DFT results

At the DFT-r2SCAN level, Na<sub>3</sub>O(NO<sub>2</sub>) (Amm2) (remark: without LO-TO splitting) shows a highest Γ-point phonon frequency of 1330 cm^-1. According to DFT-r2SCAN, ScVGeH (I4/mmm) has a volumetric mass density of 5.42 g/cm^3, a cohesive energy of 4.37 eV/atom and a DOS at the Fermi level of 0.32 per eV per atom. According to r2SCAN, for the best-conducting or the mean polarisation, MgAg5Zn4 (C2/m) has a lowest plasmon excitation energy (polarization-averaged or polarized along the best-conducting direction) of 8.62 eV. At the DFT-HSE06 level, Nb<sub>3</sub>As<sub>2</sub>Se<sub>5</sub> (I-43m) shows a calculated bandgap energy of 1.36 eV. According to PBEsol, Reuss's bound at 300 K, LaRh<sub>5</sub>Pd<sub>2</sub>Ga<sub>9</sub> (I4mm) has a Reuss-averaged bulk modulus at 300 K (PBEsol) of 142.9 GPa. At the r2SCAN+rVV10 level, zinc(II) bromide (R-3m) shows an atomic volume of 25.0 Å3/atom. In experiments on ZnBr2 (I41/acd), the volume is 29.42 Å³/atom (diffraction). According to DFT-r2SCAN, LaAg<sub>2</sub>Si<sub>2</sub> (I4/mmm) has an electron-phonon resistivity at 300 K of 14.8 μΩ cm. At the DFT-HSE06 level, Cs2B12Br12 (R-3) shows a calculated smallest valence-to-conduction band separation at the same k-point of 3.90 eV. According to DFT-r2SCAN, Li<sub>3</sub>In (P4/mmm) has a maximum atomic magnetic moment μ<sub>max</sub> of 0.08 μ_B, a net magnetization of 0.03 T, an absolute spin polarisation at the Fermi level of 12 % and a ferromagnetic stabilization energy relative to the lowest competing magnetic order of 13 meV per magnetic atom. According to DFT-r2SCAN, NaPb<sub>2</sub> (P6/mmm) has a volumetric mass density of 8.10 g/cm^3, an E<sub>hull</sub> (compound itself excluded from the hull) of 29 meV atom⁻¹, a cohesive energy of 2.41 eV/atom and a DOS at the Fermi level of 0.42 per eV per atom. According to DFT-r2SCAN, PbHgP2Se6 (Pc) has a clamped-ion dielectric permittivity ε(∞) of 8.78, a minimum optical phonon frequency at q = 0 of 22 cm^-1 and a top of the phonon spectrum at Γ with the LO–TO correction applied of 466 cm^-1. According to r2SCAN+rVV10, ScTi2PtN (I4/mcm) has a magnetization M of 0.00 μB/atom. At the r2SCAN+rVV10 level, KTlTe<sub>2</sub> (P-6m2) shows a minimum optical phonon frequency at q = 0 of 32 cm^-1 and a top of the phonon spectrum at Γ with the LO–TO correction applied of 177 cm^-1. At the DFT-r2SCAN level, Cu9P4 (Pm-3m) shows an atomic volume of 13.0 Å3/atom. At the DFT-r2SCAN level, spinel CuRh<sub>2</sub>S<sub>4</sub> shows a phonon-limited resistivity at 300 K along the most conductive direction (r2SCAN) of 206.59 μΩ cm, a ratio of the largest to the smallest principal resistivity calculated with r2SCAN of 1, a ρ<sub>ph</sub>(77 K) from Ziman's formula with r2SCAN of 31.41 μΩ cm, a temperature coefficient of the phonon-limited resistivity at 300 K of 0.374 % per K, a r2SCAN Drude scattering time τ at 300 K of 6.6 fs and a plasma energy ħω_p (r2SCAN) of 1.90 eV. According to r2SCAN+rVV10 with independent particles and HSE06's gap, at long wavelengths, Sn2SeS (Pmn21) has an IPA birefringence Δn(0) in the static limit of 0.195 and a n(0) (IPA) of 3.68. According to r2SCAN with independent particles and HSE06's gap, at long wavelengths, WSb<sub>2</sub>O<sub>6</sub> (Pc) (gap: HSE06, wavelength: 1310, thickness: 500) has a n(0) (IPA) of 2.30 and an IPA birefringence Δn(0) in the static limit of 0.147. Measurements on WSb2O6 (tungstibite, P21212) find a refractive index of 2.4 (single crystal, at 589 nm, middle principal value). At the DFT (LDA) level, LiPdTl2 (Fm-3m) shows a spin-fluctuation contribution μ<sub>s</sub> to the electron-electron repulsion of 0.03. According to DFT-HSE06, MgGeTe<sub>2</sub> (R-3m) has a calculated bandgap energy of 0.63 eV. According to DFT-r2SCAN, LaIr<sub>3</sub>Si<sub>2</sub> (P6/mmm) has a minimum plasma frequency over all directions of 3.32 eV, an intraband plasma frequency maximised over crystal directions of 8.15 eV, an rms Fermi velocity of 8.15 10⁵ m/s, a ρλ product of 14.7 10⁻¹⁶ Ω m², a resistivity–mean free path product along the most favorable axis of 7.3 10⁻¹⁶ Ω m² and a resistivity–mean free path product along the least favorable axis of 30.1 10⁻¹⁶ Ω m². According to PBE0, CaSO4 (I222) has a calculated smallest valence-to-conduction band separation at the same k-point of 8.51 eV and a volumetric mass density of 2.66 g/cm^3. Measurements on CaSO4 (Cmcm) find a density of 3 g/cm³ (298 K). According to r2SCAN+rVV10, Rb2NaScF6 (Fm-3m) has a volumetric mass density of 3.81 g/cm^3, an E<sub>hull</sub> (compound itself excluded from the hull) of -46 meV atom⁻¹ and a cohesive energy of 4.87 eV/atom. At the DFT-r2SCAN level, CaIr<sub>2</sub>P<sub>2</sub> (I4/mmm) shows an atomic volume of 15.6 Å3/atom. In the lab, CaIr2P2 (P3221) shows a volume of 17.74 Å³/atom (diffraction). According to DFT-r2SCAN, Zr<sub>5</sub>Ge<sub>3</sub>B (C2/m) has a formation energy per atom of -0.75 eV/atom.